* monoclinic CoPtNi2 in C2/m, monoclinic: DFT (PBE) formation energy -0.03 eV per atom
* BaNb2Bi2O11 in R-3m: DFT (PBE) formation energy -1.76 eV per atom
* orthorhombic CoFe in Cmmm, orthorhombic: rSCAN formation energy -0.12 eV per atom
* orthorhombic Fe4CdB4Pb in Cmmm, orthorhombic: DFT (PBEsol) (remark: doubtful: it includes the strain energy of another functional's geometry) formation energy -0.04 eV per atom
* HfPbPBr, sheet: DFT (PBEsol) formation energy -0.67 eV per atom
* hexagonal Mg2CeCu9 in P6_3/mmc, hexagonal: revPBE (remark: doubtful: it includes the strain energy of another functional's geometry) formation energy -0.09 eV per atom
* tetragonal Nd2NiGa12 in P4/nbm, tetragonal: DFT (PBE) formation energy -0.40 eV per atom
* tetragonal InPb2NbO6 in P4/mmm, tetragonal: SevenNet-l3i5 (machine-learned potential) formation energy -1.67 eV per atom
* orthorhombic ordered NbS1.5Te0.5 in Imm2, orthorhombic: PET-MAD-S 1.6 (machine-learned potential) (remark: doubtful: it includes the strain energy of another functional's geometry) formation energy -1.05 eV per atom
* cubic Co2AlO4 in Fd-3m, cubic: r2SCAN meta-GGA formation energy -1.91 eV per atom
* tetragonal ordered FeSe0.5Te0.5 in P4mm, tetragonal: rev-vdW-DF2 formation energy -0.14 eV per atom
* hexagonal CaHgBi in P-62m, hexagonal: MACE-MPA-0 (machine-learned potential) formation energy -0.49 eV per atom
* trigonal Ge2Pb3C3Sn2 in P3m1, trigonal: vdW-DF-C09 formation energy 0.98 eV per atom
* monoclinic Sc3In3AlN7 in Cm, monoclinic: r2SCAN meta-GGA formation energy -1.06 eV per atom
* orthorhombic ZrSiO4 in Imm2, orthorhombic: DFT (PBEsol) formation energy -3.05 eV per atom [expt.: ZrSiO4 (I41/amd): formation enthalpy -2024 kJ/mol, or -3.496 eV/atom (298 K, NIST-JANAF thermochemical tables)]
* hexagonal InN in P-6m2, hexagonal: DFT (PBEsol) formation energy 0.53 eV per atom [expt.: InN (wurtzite, P63mc): formation enthalpy -21 kJ/mol (298 K)]
* Mo2CoNi in P4/mmm: DFT (PBEsol) (remark: doubtful) formation energy 0.19 eV per atom
* trigonal ordered AlSe0.25S0.75 in P3m1, trigonal: optB88-vdW (remark: doubtful: it includes the strain energy of another functional's geometry) formation energy -1.08 eV per atom
* trigonal SnSi2Ge3 in P3m1, trigonal: DFT (PBE) formation energy 0.08 eV per atom
* rhombohedral RuCoNi2Si8 in R-3m, rhombohedral: DFT (PBE) formation energy -0.38 eV per atom
* orthorhombic HfTa2C3 in Cmmm, orthorhombic: PET-MAD-S 1.6 (machine-learned potential) formation energy -0.87 eV per atom
* tetragonal Fe2Co3Pt7Ni2 in P4mm, tetragonal: PW91 (remark: doubtful: it includes the strain energy of another functional's geometry) formation energy -0.10 eV per atom
* monoclinic GaTaO4 in C2, monoclinic: TPSS (remark: doubtful: it includes the strain energy of another functional's geometry) formation energy -2.30 eV per atom
* monoclinic Co2Ni2GeSi3 in Pm, monoclinic: AM05 formation energy -0.55 eV per atom